First-principles data

Mg3ZrPt4 (Im-3m) | r²SCAN | theoretical band-gap energy: 0.0 eV
Sb2Al3P5 (I-4m2), at 3 GPa | HSE06 | theoretical band-gap energy: 0.0 eV
Zn2CdHgS3Se (Amm2) | LDA (VWN) | theoretical band-gap energy: 0.4 eV
InMgBi (F-43m), at 3 gigapascals | HSE06 | theoretical band-gap energy: 0.0 eV
MnP-type PdSi, -3% biaxial strain parallel to (001) | PBEsol+DMFT | theoretical band-gap energy: 0.0 eV; vs experiment: unstrained PdSi (B31, Pnma): band gap = 0 eV (a metal, no gap)
Al4N3P (Pm) | TPSS | theoretical band-gap energy: 0.6 eV
Ti2NSb (P63/mmc) | HSE06 | theoretical band-gap energy: 0.0 eV
α-Ga2O3 (R-3c), +4.5% uniaxial strain along [1-100] | mBEEF | theoretical band-gap energy: 3.0 eV; vs experiment: unstrained Ga2O3 (α, corundum, R-3c): band gap = 5.1 eV
HfSi2GeO8 (Cmm2) | LC-ωPBE | theoretical band-gap energy: 10.5 eV
Ir4NiAu (P4/mmm) | HSE06 | theoretical band-gap energy: 0.0 eV
ZnHfN2 (P3m1) | DD-r2SCANH | theoretical band-gap energy: 3.5 eV
HfTi3Si2C6 (P3m1), +0.75% biaxial strain parallel to (0001) | DD-PBE0 | theoretical band-gap energy: 1.2 eV
TaWO4 (P-421m) | HSE06 | theoretical band-gap energy: 0.0 eV
Sc2CrMn2Fe (C2/m) | rVV10 (remark: doubtful) | theoretical band-gap energy: 0.0 eV
Zr3SiO8 (I-42m) | r²SCAN | theoretical band-gap energy: 4.5 eV
Ga5Sb2As3 (Cm) | HSE06 | theoretical band-gap energy: 0.8 eV; vs experiment: GaAs0.6Sb0.4 (alloy, F-43m): band gap = 0.95 eV (298 K, E0 transition; flash-evaporated films and bulk samples, optical measurement)
NbAgCo4 (F-43m) | LDA (VWN) | theoretical band-gap energy: 0.0 eV
CaAl2S4 (I422), same cell size and shape as SrAl2S4 | r2SCAN+SOC | theoretical band-gap energy: 4.0 eV; vs experiment: CaAl2S4 (Fddd): optical gap = 4.83 eV (at 13 K, by optical absorption, on a single crystal)
HfVWSi6 (Fmm2) | HSE12s | theoretical band-gap energy: 0.0 eV
ZrMo2AlN4 (P3m1), same cell size and shape as WMo2AlN4 | AM05 | theoretical band-gap energy: 0.0 eV
YO2 (C2/m) | CAM-B3LYP | theoretical band-gap energy: 9.3 eV
SnGeO4 (I41md) | PBEsol | theoretical band-gap energy: 1.1 eV
chalcopyrite AgGaTe2 | GW (G0W0@HSE06) | theoretical band-gap energy: 1.4 eV; vs experiment: band gap = 1.32 eV (chalcopyrite, 300 K)
Sc2ZrN (Immm) | HSE03 | theoretical band-gap energy: 0.0 eV
Ca4SnTe5 (I4/mmm) | DSH | theoretical band-gap energy: 1.1 eV
MgLaAg2Cu2 (P-3m1) | PBEsol | theoretical band-gap energy: 0.0 eV
In6AlN7 (R3m) | GW (G0W0@r2SCAN) | theoretical band-gap energy: 0.4 eV
LaHfNbO6 (P-31c), +1% biaxial strain parallel to (0001) | HSE06 | theoretical band-gap energy: 5.3 eV
LiZrSe2 (P-3m1), +1.5% [0001] uniaxial strain | r2SCAN+SOC | theoretical band-gap energy: 0.0 eV
Pt5Mg (P4/mmm) | HSE06 | theoretical band-gap energy: 0.0 eV
Sr2HfO4 (Pbam) | r2SCAN0+SOC | theoretical band-gap energy: 6.0 eV
CsRbV2N4 (F-43m), +1% [110] uniaxial strain | HSE06 | theoretical band-gap energy: 1.3 eV